compound & symmetry & expt. & theory & mean atomic volume [A^3/atom] \\
\hline
NaLiTaNbS6 & R3 & - & MACE-MPA-0 (machine-learned potential) & 21 \\
Sc2OSSe & P6_3mc & - & SevenNet-0 (machine-learned potential) & 18 \\
Tl3SiF7 & P4/mbm & - & r²SCAN & 16 \\
ordered Na0.25Li0.75I & Pm-3m & - & SevenNet-0 (machine-learned potential) & 29 \\
In2SbGa6Al3P12 & C2 & - & PET-OMAD-S (machine-learned potential) & 22 \\
akimotoite (magnesium metasilicate) & R-3 & volume = 8.75 Å³/atom (diffraction) & SevenNet-0 (machine-learned potential) & 9 \\
Mo2WO9 & Cmmm & - & SevenNet-l3i5 (machine-learned potential) & 16 \\
1T-Li2MnO2 & - & volume = 9.38 Å³/atom (diffraction) & rigid-ion Morse (force field) & 9 \\
Li4AuCuSb2 & R3m & - & PET-MAD-S 1.6 (machine-learned potential) & 17 \\
elemental lithium (Li) & Im-3m & volume = 21.61 Å³/atom (293 K, diffraction) & r²SCAN & 21 \\
monoclinic cobalt monogermanide & - & - & PBEsol & 13 \\
CoNiGeSi & Pmc2_1 & - & PET-OMat-S (machine-learned potential) & 13 \\
wurtzite indium monophosphide & P6_3mc & InP (F-43m): volume = 25.41 Å³/atom (diffraction) & PET-OMAD-S+D3(BJ) (machine-learned potential) & 25 \\
Nb3As & Pm-3n & Nb3As (P42/n): volume = 17.22 Å³/atom (diffraction) & PBEsol & 16 \\
L12 Pd3Fe & - & - & PBE & 15 \\
gamma-GaSe & R3m & GaSe (P63/mmc): volume = 24.13 Å³/atom (diffraction) & MACE-MPA-0+D3(BJ) (machine-learned potential) & 25 \\
hexagonal PtSn & - & volume = 19.91 Å³/atom (diffraction) & MACE-MPA-0 (machine-learned potential) & 21 \\
Na3PS4 & I-43m & Na3PS4 (P-421c): volume = 21.44 Å³/atom (300 K, diffraction) & PET-OMat-S+D3(BJ) (machine-learned potential) & 20 \\
ordered Si0.375Ge0.625 & P-43m & - & SevenNet-l3i5 (machine-learned potential) & 22 \\
antifluorite dilithium sulfide & - & volume = 15.62 Å³/atom (diffraction) & r²SCAN & 15 \\
BST 50/50 (BaSrTi2O6) & R3m & - & PBEsol & 12 \\
Ag5Cl3IBr & Imm2 & - & PBEsol & 22 \\
α-titanium & P6_3/mmc & volume = 17.66 Å³/atom (diffraction) & MEAM (force field) & 18 \\
ordered Si0.25Ge0.75O2 & P2 & - & PBEsol & 9 \\
layered LiTiO2 & - & - & MACE-MPA-0 (machine-learned potential) & 9 \\
Mg3Cd2Be2ZnS8 & P2 & - & PET-OMat-S (machine-learned potential) & 21 \\
caesium chloride (CsCl) & Pm-3m & volume = 34.84 Å³/atom (diffraction) & LDA & 31 \\
zinc blende copper monochloride & - & volume = 19.90 Å³/atom (diffraction) & PBEsol & 19 \\
CsRbSnBrCl5 & Imm2 & - & LDA & 28 \\
AgTlSn2P4 & C2 & - & PET-OMat-S (machine-learned potential) & 26 \\
AgCu & P3m1 & - & PBEsol & 14 \\
CuAl2-type Ta2Ni & - & volume = 15.55 Å³/atom (diffraction) & PET-MAD-S 1.6 (machine-learned potential) & 15 \\